crystal & space group & system & method & remark & result & measured \\
\hline
TaInO$_4$ & C2 & - & DFT (r2SCAN) & - & volume 12.2 Å³/atom & TaInO4 (P2/c): volume = 11.98 Å³/atom (diffraction) \\
AgIrLa$_2$ & R-3m & - & DFT-PBEsol & - & min. optical phonon freq. at Γ (imag. as negative) 70.35 cm⁻¹ & - \\
Pt2CuAl & Pmmm & Li substituting for Cu, 1 in 8 & DFT-PBEsol & - & substitution energy E$_{sub}$ -0.87 eV & - \\
ordered Ga$_{0.5}$Al$_{0.5}$Bi & R3m & Te substituting for Bi (next to 3 Al and 1 Ga), 1 in 14 & DFT (r2SCAN) & doubtful & substitution energy E$_{sub}$ -0.30 eV & - \\
Al$_4$Sc$_3$Y & Im-3m & - & WC & doubtful: it includes the strain energy of another functional's geometry & alloy formation enthalpy from the Pm-3m parent compounds YAl and ScAl 28.46 meV atom⁻¹ & - \\
Ga$_2$CuTi$_6$ & P-62m & neutral Ti monovacancy (12-fold site), 27-atom cell, from the pure elements & DFT (r2SCAN) & - & E$_{form}$ 2.46 eV & - \\
NiPtCo$_2$Fe$_2$ & P-3m1 & - & DFT (r2SCAN) & - & a-axis lattice constant 4.074 Å; cell length c 5.052 Å; ρ 11.05 g/cc; mean NN distance 2.454 Å; min. internuclear distance 2.418 Å & - \\
Sb$_6$SeTe$_8$ & - & neutral Te monovacancy (site 2 of 4) in a sheet, 30-atom cell & hybrid DFT (HSE06) & - & ionization potential (IP) 5.13 eV & - \\
Cu$_4$CaAs$_2$ & R-3m & Zn substituting for Cu (next to 4 As and 6 Cu), 1 in 16 & r2SCAN+SOC & - & electronic density of states near the Fermi level (within about 0.4 eV) 0.181 states/eV per atom & - \\
ordered CdS$_{0.25}$Se$_{0.25}$Te$_{0.5}$ & Pmm2 & neutral S monovacancy, 32-atom cell & DFT-PBEsol & - & mean radial displacement of the defect's first coordination shell (positive outward) -0.201 Å; greatest distance moved by any host atom 0.848 Å & - \\
AlAuS$_2$ & R-3m & - & DFT-PBEsol & - & volume 19.1 Å³/atom & - \\
SnIrCe & P-62m & - & DFT-PBEsol & - & a-axis lattice constant 7.388 Å; cell length c 4.034 Å & a = 7.438, c = 4.076 Å \\
Au$_4$Pd$_3$Y(100) & I4/mmm & 6.1 Å film & hybrid DFT (HSE06) & doubtful & electronic density of states near the Fermi level (within about 0.2 eV) 0.262 states/eV per atom & - \\
Mo$_3$Ta$_4$(0001) & R-3m & 6.5 Å film & WC & doubtful & electronic density of states near the Fermi level (within about 0.2 eV) 1.307 states/eV per atom & - \\
Y3NiIn2Ga3 & P31m & Al substituting for Ga, 1 in 9 & hybrid DFT (HSE06) & - & electronic density of states near the Fermi level (within about 0.4 eV) 0.287 states/eV per atom & - \\
sodalite-type Mg$_4$P$_6$N$_{12}$S & - & Ca substituting for Mg, 1 in 8 & DFT (LDA) & - & computed largest energy gap near the Fermi level 4.630 eV; computed occupied-unoccupied gap 4.630 eV & - \\